When TaPt2Se3Te3 in No. 156 is calculated with r²SCAN+rVV10, the atomic volume is 25 Å³ per atom.

When EuCd2 in Imma is calculated with PBEsol, the magnetic moment per atom is 2.3 Bohr magnetons per atom.

We ran r²SCAN+D3(BJ) on C6H16B2Cl4N2 in No. 2 (+1.5% biaxial strain in the (001) plane) and found that its E_strained − E_unstrained is 0.304 meV per atom and its avg. in-plane stress (+ = tension) is 0.306 GPa.

We ran PET-OMat-S (machine-learned potential) on SrLaCu2Ge12 in No. 139 (-0.5% biaxial strain in the (100) plane) and found that its E_strained − E_unstrained is 0.129 meV per atom and its avg. in-plane stress (+ = tension) is -0.170 GPa.

When Ti7In in No. 65 (at 3 GPa) is calculated with PBEsol, the DOS within ~0.2 eV of EF is 1.310 states/eV per atom.

When wurtzite-kesterite Ag2ZnSiS4 (+0.5% uniaxial strain along [001]) is calculated with HSE06, the theoretical minimum direct band gap is 3.075 eV, the hole eff. mass (directional harmonic avg.) is 0.870 m0, the E_strained − E_unstrained is 0.072 meV per atom and the uniaxial tensile stress (negative in compression) is 0.268 GPa. Experiment gives unstrained Ag2ZnSiS4 (monoclinic, Pc) a band gap of 3.28 eV (direct).

When KTlCa2Br6 in No. 146 is calculated with HSE06, the atomic volume is 36 Å³ per atom.

We ran HSE06 on Cd2Mg3S3Se2 in Imm2 (-0.8% biaxial strain in the (010) plane) and found that its theoretical band gap Eg is 2.8 eV.

We ran MACE-MPA-0 (machine-learned potential) on Ag2TlO4 in No. 88 and found that its enthalpy of formation is -0.4 eV per atom.

When Hf3TaSe7Te in No. 156 is calculated with rev-vdW-DF2, the enthalpy of formation is -1.1 eV per atom.

We ran WC on monoclinic CaGe2O5 and found that its theoretical band gap Eg is 2.6 eV.

When thortveitite-type copper pyroarsenate is calculated with HSEsol, the theoretical band gap Eg is 3.0 eV.

When Pt3Ni5Ge3Si5 in No. 8 (at 3 GPa) is calculated with r2SCAN, the longest Pt bond length in the first coordination shell is 2.854 Å and the ΔV/V0 is -1.681 %.

We ran LDA on B2 CoGa in No. 221 and found that its DOS within ~0.2 eV of EF is 0.706 states/eV per atom and its average band velocity magnitude at EF is 2.695 10⁵ m/s.

We ran B3PW91 on Cs2PbF2Br4 in No. 12 and found that its theoretical minimum direct band gap is 2.747 eV.

We ran r2SCAN on hexagonal close-packed zirconium and found that its atomic volume is 24 Å³ per atom. In the lab, Zr (P63/mmc) shows a volume of 23.28 Å³/atom (diffraction).

When InGa2Al3As6 in No. 156 (on the lattice of InGa2Al3P6) is calculated with HSE06, the theoretical band gap Eg is 1.6 eV.

We ran BEEF-vdW on Ba2RuNbO6 in No. 139 and found that its DOS within ~0.4 eV of EF is 0.334 states/eV per atom, its spin polarization ratio near the Fermi energy is -56.43 % and its largest local magnetic moment (spin contribution) is 0.769 μB.

We ran PBEsol on K2CaMn2Te4 in Cm and found that its magnetic moment per atom is 0.0 Bohr magnetons per atom.

When Al7P2BiSb4 in R3m is calculated with r2SCAN, the theoretical minimum direct band gap is 0.251 eV.

We ran r2SCAN on Pb2TcO4 in I4/mmm and found that its DOS within ~0.2 eV of EF is 0.282 states/eV per atom.

We ran r²SCAN+rVV10 on AuGaSTe in P3m1 and found that its DOS within ~0.2 eV of EF is 0.346 states/eV per atom.

We ran r²SCAN+D3(BJ) on demicheleite-(Br) (bismuth sulfobromide) (+3.6% biaxial strain in the (010) plane) and found that its longest Bi bond length in the first coordination shell is 3.022 Å and its perpendicular strain ε⊥ along the (010) normal is -1.308 %.

We ran BLYP on Sr2La2NiW2O12 in No. 166 (at 20 GPa) and found that its magnetic moment per atom is 0.1 Bohr magnetons per atom. Experiment gives Sr2La2NiW2O12 (R-3) at ambient pressure a saturation moment per atom of 0.1016 μB (powder, 2 K, SQUID saturation magnetization).